First-principles data

Th3Pd5 (space group P-62m) / r²SCAN / ΔHf -0.9 eV atom⁻¹
CoK3O4 (space group I-42m, #121) / r2SCAN+U / ΔHf -1.3 eV atom⁻¹
NbNaO2 (space group P6_3/mmc, #194) / r2SCAN+rVV10 / ΔHf -2.5 eV atom⁻¹
Pd4Ga3Si (space group R3) / r2SCAN+rVV10 / ΔHf -0.6 eV atom⁻¹
Bi3YO6 (space group Ia-3, #206) / HSE06 / ΔHf -1.7 eV atom⁻¹
ordered Na0.5Li2.5Sb (space group R-3m, #166) / r²SCAN / ΔHf -0.7 eV atom⁻¹
CsOH (space group Pnma) / r²SCAN / ΔHf -1.4 eV atom⁻¹; vs expt.: CsOH (Cmcm): formation enthalpy = -416.2 kJ/mol (298.15 K)
Na2S (space group P6_3mc, #186) / GGA-PBEsol / ΔHf -1.0 eV atom⁻¹; vs expt.: Na2S (Fm-3m): formation enthalpy = -365 kJ/mol, or -1.26 eV/atom (298 K, thermochemical tables)
BaNaAs (space group F-43m, #216) / r2SCAN+rVV10 / ΔHf -1.0 eV atom⁻¹
CdCl (space group P2_1/m, #11) / r2SCAN+rVV10 / ΔHf -1.0 eV atom⁻¹
LiInTe2 (space group I222) / r2SCAN+rVV10 / ΔHf -0.6 eV atom⁻¹
TeCl2 (space group P21/m) / r2SCAN+D4 / ΔHf -0.6 eV atom⁻¹
CuAgSb2S4 (space group Pmn2_1, #31) / r2SCAN+rVV10 / ΔHf -0.3 eV atom⁻¹
SnS2 (space group I4_1/amd, #141) / r2SCAN+rVV10 / ΔHf -0.3 eV atom⁻¹; vs expt.: SnS2 (berndtite, P-3m1): formation enthalpy = -149.8 kJ/mol (298 K)
ordered Hg0.25Cd0.75Se (space group C2/m, #12) / r2SCAN+rVV10 / ΔHf -0.5 eV atom⁻¹
MoTeO5 (space group C2, #5) / r2SCAN+rVV10 / ΔHf -1.7 eV atom⁻¹